Simulation summary

Calculations on fcc Sc with r2SCAN yield a volume of 25.1 Å³/atom. In experiments on it, the volume is 23.41 Å³/atom (diffraction).
With r2SCAN, we obtain for orthorhombic Al₃PSb₂ (Imm2, No. 44) a volume of 26.2 Å³/atom.
Calculations on an isolated sheet of NbOS (bilayer, 180° twist, O above a hollow site) with PBE yield an electronic DOS in a window of about ±0.2 eV centered on the Fermi energy of 1.193 states/eV per atom.
With PBE+D3(BJ), we obtain for an isolated sheet of MoSSe (2L, θ = 0°, S-over-hollow registry) a unit-cell parameter a of 3.216 Å, an average nearest-neighbor distance ⟨d_NN⟩ of 2.446 Å, a thickness excluding van der Waals radii of 9.462 Å and a center-to-center interlayer distance of 6.219 Å.
With PBEsol, we obtain for orthorhombic Ge₂NbSi₂W (Cmmm, No. 65) (remark: doubtful: it includes the strain energy of another functional's geometry) a ΔE_f of -0.33 eV/atom.
With PBEsol, we obtain for orthorhombic Hf₂LaO₆Rb (Amm2, No. 38) (remark: doubtful: it includes the strain energy of another functional's geometry) a ΔE_f of -3.29 eV/atom.
With PBEsol, we obtain for trigonal AlAsGaN (P3m1, No. 156) an electronic DOS in a window of about ±0.4 eV centered on the Fermi energy of 0.147 states/eV per atom.
Calculations on Nb2AsP (Pmn21) (2 + 2 superlattice) with MACE-MPA-0 (machine-learned potential) yield a ΔE_f of -0.82 eV/atom.
With r2SCAN, we obtain for monoclinic Li₂Rb₂SSe (P2₁/m, No. 11) ((2,2) superlattice) a mass density of 3.273 g/cc, an average nearest-neighbor distance ⟨d_NN⟩ of 2.805 Å, a unit-cell parameter a of 7.401 Å, a lattice constant b of 4.503 Å, a unit-cell parameter c of 9.010 Å and an interaxial angle β in the conventional cell of 90.02 degrees.
Calculations on monoclinic NbO₈Sc₂Ta (P2, No. 3) ((1,1) superlattice) with LDA (remark: doubtful) yield an average nearest-neighbor distance ⟨d_NN⟩ of 1.922 Å.
With rVV10, we obtain for a sheet of C (two layers, parallel, C over C) (remark: doubtful: the gap is so narrow that the bands may be crossed or inverted) a theoretical lowest direct bandgap of 0.017 eV.
Calculations on rhombohedral O₆SiSnZn₂ (R3, No. 146) with PBEsol yield a ΔE_f of -1.89 eV/atom.
Calculations on CoPdNi2Ge2Si2 (Pm) (1 + 1 superlattice) with vdW-DF-C09 yield a theoretical band gap of 0.00 eV.
Calculations on trigonal MoN₂W (P3m1, No. 156) ((2,2) superlattice) with PET-OMat-S (machine-learned potential) yield an arithmetic mean of the Voigt and Reuss shear moduli of 206.1 GPa, a Young's modulus (Voigt–Reuss–Hill average) of 521.1 GPa and a maximum zone-centre phonon frequency ω_max of the modelled cell of 621.1 1/cm.
Calculations on monoclinic B₄CoFePdPt (Pm, No. 6) ((1,1) superlattice) with SevenNet-0 (machine-learned potential) (remark: doubtful: it relaxed to a cell whose proportions differ from the given one's by over 8%) yield a ΔE_f of -0.25 eV/atom.
With LDA, we obtain for trigonal LaO₆Sc₂Y (P3̄m1, No. 164) ((1,1) superlattice) a harmonic mean of the directional hole effective masses of 1.602 m0.
With PBE+D3(BJ)-ATM, we obtain for TiWO4 (P-421m) (2 + 2 superlattice) an electronic DOS in a window of about ±0.4 eV centered on the Fermi energy of 0.509 states/eV per atom.
With PBE+D3(BJ), we obtain for an isolated sheet of MoSeTe (2L, θ = 180°, Se atop Te) (remark: doubtful) an electron affinity of 3.40 eV.
Calculations on an isolated sheet of InTe (2L, θ = 0°, Te-over-hollow registry) with r2SCAN yield an ionization potential (IP) of 5.26 eV.
With MACE-MPA-0 (machine-learned potential), we obtain for trigonal Ag₂AlGaO₄ (P3̄m1, No. 164) a volume of 12.0 Å³/atom.
With PBE+D3, we obtain for an isolated sheet of GaSSbSe₂ (2L, θ = 180°, Se atop Sb) a theoretical lowest direct bandgap of 0.949 eV.
Calculations on MgSeO (R3m) with MACE-MPA-0 (machine-learned potential) yield a bulk modulus of 90 GPa.
Calculations on epsilon-H₂Ti with MACE-MPA-0 (machine-learned potential) (remark: doubtful: it relaxed to a cell whose proportions differ from the given one's by over 8%) yield a ΔE_f of -0.57 eV/atom. Experimentally, it has a formation enthalpy of -144 kJ/mol (the most negative of five values that differ by 15%).
With mBJ, we obtain for trigonal LuO₃Y (P3̄m1, No. 164) ((2,2) superlattice) an electron effective mass m* of 1.10 m0.